Computed values

1. ordered GeSe0.25Te0.75 (space group Cm), +1.8% shear deformation between [010] and [001]: r2SCAN-L calculated smallest direct gap 0.513 eV
2. Lu2OS2 (space group P21/c), at 7.5 GPa: HSE06 calculated smallest direct gap 3.719 eV
3. indium vanadate (InVO4) (space group I4_1/a), +3% shear deformation between [100] and [001]: B1WC calculated smallest direct gap 3.199 eV
4. C7H3ClN2O2 (space group P-1): evGW0@r2SCAN calculated smallest direct gap 6.310 eV
5. TiLa2SrO6 (space group R-3), using the SrLa2SnO6 cell parameters: RS-DDH calculated smallest direct gap 5.160 eV
6. Ti4Pb2O9F2 (space group C2/m), biaxially strained by -1% in the (010) plane: r2SCAN calculated smallest direct gap 3.028 eV
7. CS14 (space group R-3m), at p = 1 GPa: DD-RSH-CAM calculated smallest direct gap 4.425 eV
8. C10H7As3 (space group P-1): HSE06+D3 calculated smallest direct gap 2.266 eV
9. Cl (space group Cmce), at 6 GPa: RS-DDH calculated smallest direct gap 4.541 eV
10. Mg2MoO5 (space group Cmcm), at 15 GPa: DD-r2SCANH calculated smallest direct gap 4.113 eV
11. KNaBeGeCl6 (space group R3), -2% biaxial strain in the (0001) plane: DD-r2SCANH calculated smallest direct gap 7.226 eV
12. ZrYNO2 (space group I2_12_12_1), at p = 8 GPa: WC calculated smallest direct gap 2.662 eV
13. PAt3 (space group R-3): DD-PBE0 calculated smallest direct gap 1.773 eV
14. C16H8F6O6S2 (space group P-1), at 3 GPa: r2SCAN+D3(BJ) (remark: doubtful: the cell isn't fully relaxed) calculated smallest direct gap 1.768 eV
15. litharge (lead(II) oxide), under uniaxial strain of -2% in the [110] direction: HSE06 calculated smallest direct gap 3.207 eV; vs lab value: unstrained PbO (P4/nmm): smallest direct gap = 2.84 eV (300 K, optical absorption)
16. C2ZnN2 (space group I-42d), at p = 4 GPa: HSE06+D3 calculated smallest direct gap 6.914 eV